Computed values

PET-MAD-S 1.6 (machine-learned potential) gives Cl substituting for S (site 1 of 3) in Sr2Hf3S8 in C2/m (1 in 16) an energy of substitution of -0.12 eV. GGA-PBEsol gives the (11-20) surface of trigonal Y2ScN3 in P-3m1, no. 164 (5.0 Å thick film) a computed band gap of 0.00 eV. WC gives tetragonal Hf4Ni4Al2SbAs in I-4, no. 82 (remark: doubtful: it includes the strain energy of another functional's geometry) a mixing energy relative to Hf2Ni2AlSb and Hf2Ni2AlAs in the I-42d structure of 7.601 meV per atom. LDA gives MgCdZn3Te5 in Imm2 an average volume per atom of 30.0 Å^3/atom. HSEsol predicts that an As dopant on a S site (site 1 of 3) in a sheet of Hf2Pt2S3Se5 (1-in-9 replacement) has a CBM depth below vacuum of 5.07 eV. BEEF-vdW gives the (001) surface of monoclinic EuGa in C2/m, no. 12 (10.5 Å thick film) (remark: doubtful: it includes the strain energy of another functional's geometry) a surface energy of 0.62 J m⁻². r²SCAN predicts that the (010) surface of monoclinic TiAg2Cu3Al4 in Cm, no. 8 (6.2 Å thick film) has a D(E) averaged from about 0.2 eV below to about 0.2 eV above E_F of 0.433 states/eV per atom. HSE06+SOC predicts that a neutral Ca monovacancy in trigonal Ca2PbI6 in P-31m, no. 162 (27-atom host supercell) (remark: doubtful) has a net μ_spin per cell of 0.000 μ_B. GGA-PBEsol gives the (010) surface of orthorhombic MgZn2S2Se in Imm2, no. 44 (11.8 Å thick film) a CBM depth below vacuum of 3.81 eV. r2SCAN+D3(BJ) predicts that monoclinic HfTe3 in P2_1/m, no. 11 has a lattice parameter a of 5.881 Å, a unit-cell parameter b of 3.913 Å and a c lattice constant of 10.18 Å. In the lab, it shows a = 5.88, b = 3.9, c = 10.063 Å (monoclinic ZrSe3-type, 295 K, powder XRD, on the paper's own axes). HSE06 predicts that the (111) surface of cubic WAl in Fd-3m, no. 227 (10.8 Å thick film) has a D(E) averaged from about 0.2 eV below to about 0.2 eV above E_F of 0.295 states/eV per atom. r²SCAN gives triclinic Na6Ca3Ge3Se2Br16 in P1, no. 1 (middle one of the dopant pairs) a defect–defect interaction energy (negative if attractive) of -1.093 eV. MACE-MPA-0 (machine-learned potential) gives a Ca dopant on a Zn site in gahnite (ZnAl2O4) (1-in-8 replacement) an energy of substitution of -2.26 eV. GGA-PBEsol predicts that a Si dopant on a C site in orthorhombic KAgCO3 in Ibca, no. 73 (1-in-4 replacement) has an energy of substitution of -1.78 eV. BLYP gives the (100) surface of monoclinic FeIr2Ni8 in C2/m, no. 12 (12.3 Å thick film) (remark: doubtful: it includes the strain energy of another functional's geometry) a surface energy of 2.32 J m⁻². HSE06 gives Ti substituting for Hf (11-fold site) in Hf2Ge in P-62m (1 in 18) an energy of substitution of 0.46 eV. r²SCAN gives neutral interstitial N in trigonal BaCa3Pd8 in P3m1, no. 156 (36-atom host supercell) a maximum host-atom displacement of 0.344 Å. GGA-PBEsol predicts that the (0001) surface of Ni2CuSn4 in R-3m (8.6 Å film) has a D(E) averaged from about 0.2 eV below to about 0.2 eV above E_F of 0.665 states/eV per atom. r²SCAN gives rhombohedral TiZrCN in R3m, no. 160 a lattice parameter a of 3.169 Å and a c lattice constant of 15.51 Å. r²SCAN predicts that tetragonal RhCo2Pt in I-4m2, no. 119 has a formation energy per atom of -0.07 eV per atom. mBEEF gives the (101) surface of tetragonal HfZr2Zn3 in P4/mmm, no. 123 (12.4 Å thick film) a D(E) averaged from about 0.2 eV below to about 0.2 eV above E_F of 0.801 states/eV per atom. r²SCAN gives the (100) surface of tetragonal FePt2Ni in I-4m2, no. 119 (7.4 Å thick film) a net magnetization of 1.25 μB per atom. HSE06 predicts that the (010) surface of In4AlP2Sb3 in Imm2 (8.8 Å film) has a computed band gap of 0.98 eV. HSE06 gives monoclinic La8SiGe7 in Cm, no. 8 an average volume per atom of 26.8 Å^3/atom. vdW-DF3-opt1 predicts that a Ga dopant on a Si site (9-fold site) in rhombohedral ScRh3Si7 in R-3c, no. 167 (1-in-28 replacement) has a D(E) averaged from about 0.4 eV below to about 0.4 eV above E_F of 0.124 states/eV per atom. r²SCAN predicts that a Hf dopant on a La site in rhombohedral LaNiO3 (1-in-8 replacement) (remark: doubtful: the result may have an error that comes from the set-up or the analysis) has a ⟨d_NN⟩ (dopant site, 9-fold coordination) of 2.446 Å. mTASK gives a neutral Ti vacancy (next to 1 N and 2 O) in Ti8N4O in P-4m2 (26-atom cell) a D(E) averaged from about 0.4 eV below to about 0.4 eV above E_F of 0.504 states/eV per atom. HSE06 predicts that Cl substituting for Se (4-fold site) in Ti3Se4 in P63/m (1 in 16) has a D(E) averaged from about 0.4 eV below to about 0.4 eV above E_F of 0.376 states/eV per atom. PET-OMat-S (machine-learned potential) predicts that In substituting for Cd in CdHg3STe3 in Amm2 (1 in 4) has an energy of substitution of 0.28 eV. HSE06 gives a Sb dopant on an In site (site 1 of 2) in monoclinic InVO4 in C2/m, no. 12 (1-in-4 replacement) a computed width of the largest electronic gap close to E_F of 3.332 eV and a computed E_LUMO − E_HOMO of 3.332 eV. r²SCAN predicts that a thin (100)-oriented layer of W5Mo4 (t ≈ 9 Å, outermost W atoms replaced with Co) has a D(E) averaged from about 0.2 eV below to about 0.2 eV above E_F of 0.919 states/eV per atom. optPBE-vdW gives the (11-20) surface of hexagonal SrAuAs in P-6m2, no. 187 (8.9 Å thick film) an ionization potential of 3.87 eV.